When monoclinic K3AsP2 (C2/c, monoclinic) ([100] axis strained uniaxially by +1.6%) is calculated with vdW-DF, the calculated band gap E_g is 0.65 eV.
We ran r2SCAN meta-GGA on monoclinic Ag2Te2Se (C2/m, monoclinic) and found that its lattice constant a is 7.270 Å, its cell length b is 4.152 Å, its unit cell dimension c is 9.076 Å, its calculated density is 6.932 g/cm³, its mean NN distance is 2.762 Å and its β (conventional cell) is 105.9 deg.
We ran r2SCAN meta-GGA on FeCo3Pt (P21/m) (at 12 GPa) and found that its N(E) within ~0.2 eV of E_F is 0.711 states/eV per atom and its largest local magnetic moment (spin contribution) is 3.015 Bohr magnetons.
When monoclinic Zr3HfSe2Te6 (P2/m, monoclinic) (+1.2% (010) biaxial strain) is calculated with rev-vdW-DF2, the calculated band gap E_g is 0.00 eV.
When orthorhombic CdHgZn2S4 (Ama2, orthorhombic) is calculated with PBEsol+D3(BJ), the electron effective mass is 0.10 m₀.
When tetragonal K2HgSiTe4 (I-42m, tetragonal) ([001] axis strained uniaxially by +0.75%) is calculated with DFT (PBEsol) (remark: doubtful), the hole conductivity effective mass (directional harmonic mean) is 0.688 m₀.
We ran MACE-MPA-0 (machine-learned potential) on moncheite (PtTe2) (remark: doubtful: it includes the strain energy of another functional's geometry) and found that its heat of formation is -0.43 eV atom⁻¹. As measured, it has a formation enthalpy of -14 kcal/mol, or -0.202 eV/atom (298 K).
We ran OFR2 on trigonal NaPdAu3C6N6 (P312, trigonal) (remark: doubtful: the average over energy may be far from the value at the Fermi level itself, and can even change the other way) and found that its N(E) within ~0.4 eV of E_F is 0.328 states/eV per atom.
We ran r2SCAN-L on orthorhombic Mg2Pb2ZnSe5 (Imm2, orthorhombic) (remark: doubtful) and found that its hole conductivity effective mass (directional harmonic mean) is 0.645 m₀.
When monoclinic La4SbAs2Te (P2/m, monoclinic) is calculated with TM, the volume is 31.2 Å³/atom.
When VS2 (Fd-3m) is calculated with LDA (VWN), the N(E) within ~0.4 eV of E_F is 0.816 states/eV per atom and the largest local magnetic moment (spin contribution) is 0.000 Bohr magnetons.
We ran r2SCAN meta-GGA on Ir2NiCu2Al5 (Cm) (+3% biaxial strain in the (010) plane) and found that its maximum first-shell Cu–neighbour separation r_max is 2.901 Å and its strain perpendicular to the (010) plane is -1.333 %.
We ran DFT-LDA on cation-ordered rock-salt Li3NbO4 and found that its volume is 8.9 Å³/atom. Experimentally, Li3NbO4 (I-43m) has a volume of 9.30 Å³/atom (295 K, diffraction).
We ran optB86b-vdW on tetragonal MnGaSn (I4/mmm, tetragonal) (magnetic ordering: ferromagnetic) and found that its N(E) within ~0.4 eV of E_F is 0.622 states/eV per atom, its near-E_F spin polarization is -9.75 % and its largest local magnetic moment (spin contribution) is 2.251 Bohr magnetons.
We ran DFT-LDA on rhombohedral Al7As4Sb3 (R3, rhombohedral) and found that its hole conductivity effective mass (directional harmonic mean) is 0.207 m₀.
We ran SevenNet-l3i5 (machine-learned potential) on tetragonal Ag4SnSb (P4mm, tetragonal) and found that its bulk modulus B is 68 GPa.